Computed values

Task: estimate the HSE06 hybrid DFT result for NaTe [C2/m, monoclinic].
Answer: volume 30.8 Å³/atom

Q: What does DFT (PBEsol) give for HgLiNaF6 [P312, trigonal]?
A: The volume is 13.5 Å³/atom.

Q: What does r2SCAN meta-GGA give for Hf2GaBi3 [P-4m2] (at 3 GPa)?
A: The volume is 23.3 Å³/atom.

Q: What does DFT (PBEsol) give for BeZn2Se2Te [P3m1]?
A: The volume is 22.3 Å³/atom.

Task: estimate the DFT (PBEsol) result for SrAlSiP3 [P21].
Answer: volume 23.1 Å³/atom

Q: What does HSE06 hybrid DFT give for Pt5Ni [Amm2] (remark: doubtful)?
A: The volume is 14.9 Å³/atom.

Task: estimate the DFT (PBEsol) result for MgCa4Te5 [Immm, orthorhombic].
Answer: volume 30.1 Å³/atom

Task: estimate the OFR2 result for zincblende indium phosphide (+1.6% uniaxial strain along [110]).
Answer: volume 25.6 Å³/atom
Experiment gives unstrained InP (F-43m) a volume of 25.03 Å³/atom (diffraction).

Q: What does WC give for Cu7Si [Fm-3m, cubic]?
A: The volume is 11.6 Å³/atom.

Task: estimate the r2SCAN meta-GGA result for WMoNb3 [Cmcm, orthorhombic].
Answer: volume 17.0 Å³/atom

Task: estimate the HISS+SOC result for Zn3MgS2Te2 [Pm, monoclinic].
Answer: volume 24.6 Å³/atom

Task: estimate the AM05 result for MgCd2HgSeTe3 [Cm].
Answer: volume 33.0 Å³/atom

Q: What does DFT (PBEsol) give for SnGe5 [P3m1, trigonal]?
A: The volume is 24.8 Å³/atom.

Q: What does r2SCAN+rVV10 give for InZrY2N [P4/mmm, tetragonal]?
A: The volume is 20.7 Å³/atom.

Q: What does r2SCAN+SOC give for rocksalt cadmium sulfide?
A: The volume is 20.3 Å³/atom.
In the lab, CdS (F-43m) shows a volume of 24.81 Å³/atom (diffraction).

Q: What does PBEsol0 give for Rb3As (rubidium arsenide) [Fm-3m, cubic]?
A: The volume is 36.4 Å³/atom.

Task: estimate the r2SCAN meta-GGA result for CuBiS2 [Pnma].
Answer: volume 22.0 Å³/atom
As measured, CuBiS2 (Pnma) has a volume of 21.85 Å³/atom (diffraction).

Task: estimate the GFN1-xTB (tight binding) result for Ge2C [I-4m2].
Answer: volume 16.1 Å³/atom

Task: estimate the r2SCAN+D3(BJ)-ATM result for InCu2ScO4 [P-3m1, trigonal].
Answer: volume 13.1 Å³/atom

Q: What does r2SCAN+D4 give for Cs3AsS3 [R3m]?
A: The volume is 34.8 Å³/atom.

Task: estimate the r2SCAN meta-GGA result for RuRh2In3 [P4/mmm].
Answer: volume 16.4 Å³/atom

Task: estimate the DFT-LDA result for Na2K2OSe [P4mm, tetragonal].
Answer: volume 20.7 Å³/atom

Q: What does r2SCAN+D3(BJ) give for In3ScO4Cl2Br2 [Fmm2, orthorhombic]?
A: The volume is 20.2 Å³/atom.

Q: What does PET-MAD-S 1.6 (machine-learned potential) give for AuRaSeF [P4/nmm, tetragonal] (-1% biaxial strain in the (110) plane)?
A: The volume is 24.1 Å³/atom.